Calculated properties

Formula & Space group & Case & Theory & Result & experimental value \\
\hline
Ir5Rh3 & Cmmm & Ag substituting for Rh (next to 10 Ir and 2 Rh), 1 in 12 & r²SCAN & substitutional energy 1.7 eV & - \\
Al₄As₅GaInSb & Cm & - & HSE06 & theoretical density 4.408 g cm⁻³; mean nearest-neighbour distance 2.489 Å; unit-cell edge length a 21.41 Å; b 4.121 Å; unit cell dimension c 7.143 Å; conventional unit cell angle β 109.4 degrees & - \\
Ti5Al2C3 & R-3m & In substituting for Al, 25% In & PBEsol & DOS within ~0.4 eV of E$_{F}$ 0.351 states/eV per atom & - \\
ordered GaTe$_{0.5}$Se$_{0.5}$ & #156 & - & MS2 & calculated band-gap energy 0.8 eV & GaTe0.5Se0.5 (alloy, monoclinic, C2/m): band gap 1.8 eV (nanostructure, photoluminescence) \\